Calculated properties

PBEsol run on rhombohedral InAl3AsSb3(11-20) slab (R3m), 4.3 Å thick film finished: EA = 3.4 eV
r2SCAN run on rock-salt GeC (Fm-3m), (001) surface, 15.2 Å film finished: specific surface energy = 0.8 J m⁻²
PBE run on HfO2 (P42/nmc), (100) surface, 7.2 Å film finished: EA = 2.1 eV; vs lab value: HfO2 (phase not stated): electron affinity 2.5 eV
PBE+D3(BJ) run on trigonal MoWSSe3 (P3m1), substitutional Sb impurity at the Mo site (Sb(Mo)), on 1 of 4 sublattice sites finished: lattice parameter a = 3.336 Å, unit-cell parameter c = 12.41 Å, average bond length at the dopant site (6 nearest neighbors) = 2.614 Å, volumetric strain based on volume per atom = 4.053 %
HSE06@PBE run on orthorhombic tridymite (silicon(IV) oxide) (C2221), (110) surface, 13.1 Å thick film finished: EA = 4.2 eV; vs lab value: SiO2 (amorphous): electron affinity 0.9 eV (298 K)
HSE06@PBE run on LiBaGaP2 (I-4m2), (100) surface, 7.9 Å film finished: IP = 4.2 eV
PET-OMat-S+D3(BJ) (machine-learned potential) run on trigonal Ga2In2SSe3 (P3m1), substitutional Cl impurity at the S site (Cl(S)), on 1 of 4 sublattice sites finished: substitution energy = 0.2 eV
r2SCAN run on HfZr4TiN6 (Cm), S substituting for N (site 3 of 6), 1 in 18 finished: density of states within about 0.4 eV of the Fermi energy = 0.304 states/eV per atom
PBE+D3(BJ) run on monoclinic AlInSeTe (Pm) finished: electron effective mass = 0.13 m_e
PET-OMat-S (machine-learned potential) run on hexagonal MoWN2 (P63/mmc) finished: Voigt–Reuss–Hill shear modulus = 216.9 GPa, isotropic Young's modulus in the Voigt–Reuss–Hill (VRH) scheme = 544.1 GPa, C11 = 635.5 GPa, C12 = 243.2 GPa, C13 = 206.8 GPa, C33 = 739.2 GPa
PET-OMat-S (machine-learned potential) run on orthorhombic W3MoSe2Te6 (Pmm2) (remark: doubtful: it includes the strain energy of another functional's geometry) finished: mixing enthalpy with respect to Pmm2 Mo2SeTe3 and Pmm2 W2SeTe3 = 6.365 meV per atom
PBEsol run on monoclinic Nb6C5(110) slab (C2/m), 9.1 Å thick film (remark: doubtful: it includes the strain energy of another functional's geometry) finished: specific surface energy = 3.1 J m⁻²
r2SCAN+rVV10 run on monoclinic Cd5S4Se (Cm), substitutional As impurity at the S site (As(S)) (site 1 of 4), on 1 of 12 sublattice sites (remark: doubtful: the moment doesn't fit the electron count, so bands are partly filled on this k-mesh) finished: net spin magnetic moment per cell = 0.556 Bohr magnetons, maximum local spin moment = 0.121 Bohr magnetons
PBEsol run on anhydrous sodium sulfate-V(001) slab, 9.3 Å thick film finished: specific surface energy = 0.3 J m⁻²
PBE run on rhombohedral GaInNSb (R3m), neutral Ga self-interstitial (Ga(i)), supercell size: 28 atoms finished: density of states within about 0.4 eV of the Fermi energy = 0.278 states/eV per atom
PBEsol run on Ni2GeSi (Pmc21), (010) surface, 11.3 Å film finished: specific surface energy = 2.2 J m⁻²
LDA run on trigonal Zn3SSeTe (P3m1), substitutional Cl impurity at the S site (Cl(S)) (site 2 of 2), on 1 of 6 sublattice sites finished: calculated occupied-unoccupied gap = 0.000 eV
PBE+D3(BJ) run on clinopyroxene magnesium metagermanate(001) slab, 10.3 Å thick film (remark: doubtful: it includes the strain energy of another functional's geometry) finished: specific surface energy = 1.5 J m⁻²
PBEsol run on tetragonal LiAl (lithium aluminide) (I41/amd), (001) biaxial strain, ε_∥ = -0.75% (remark: doubtful: the k-mesh, or the interpolation on it, may be too coarse) finished: density of states within about 0.4 eV of the Fermi energy = 0.169 states/eV per atom
r2SCAN run on Ba4Sn3PbS8 (P1) finished: formation enthalpy = -1.5 eV/atom
PET-MAD-S 1.6 (machine-learned potential) run on tetragonal ScTh (P4/mmm) finished: cell volume per atom = 29 A^3/atom
PET-OMAD-S (machine-learned potential) run on MgHgZn3S5 (R3m), (11-20) surface, 7.8 Å film finished: specific surface energy = 0.4 J m⁻²
PBE run on GaTe (gallium monotelluride), neutral Ga monovacancy (V(Ga)) in a sheet, supercell size: 36 atoms (remark: doubtful) finished: workfunction = 5.2 eV
PBE+D3(BJ) run on zinc blende cadmium(II) sulfide(110) slab, 16.8 Å thick film (remark: doubtful: it includes the strain energy of another functional's geometry) finished: specific surface energy = 0.5 J m⁻²
PBEsol run on NiAs-type chromium(II) telluride(11-20) slab, 8.1 Å thick film finished: magnetic moment = 1.9 μ_B/atom
PBEsol run on cubic Al2CoRu(110) slab (Fm-3m), 6.2 Å thick film finished: workfunction = 4.8 eV
MEAM (force field) run on B2 MgLi (Pm-3m) (remark: doubtful: the cell and its end members may not have kept one structure) finished: ΔH_mix from the Im-3m end members Li and Mg = -53.42 meV per atom
PBE run on B2 ScAl (Pm-3m), Au substituting for Al, 1 in 16 finished: density of states within about 0.4 eV of the Fermi energy = 0.583 states/eV per atom
PBEsol run on hcp palladium(10-10) slab (P63/mmc), 11.8 Å thick film finished: specific surface energy = 1.7 J m⁻²; vs lab value: Pd (fcc, Fm-3m): mean surface energy 2.1 J/m²
PBE run on Pb3SSeTe (P3m1) finished: formation enthalpy = -0.5 eV/atom
PBEsol run on WSe2, sheet finished: EA = 3.5 eV
PBE+D3 run on Bi4S3Te3 (Cm), Cl substituting for S (site 1 of 3), 1 in 9 finished: calculated largest E_g near the Fermi energy = 0.315 eV, calculated occupied-unoccupied gap = 0.000 eV; vs lab value: undoped Bi2Te1.5S1.5 (alloy, R-3m): band gap 0.2 eV (ARPES at 10-80 K)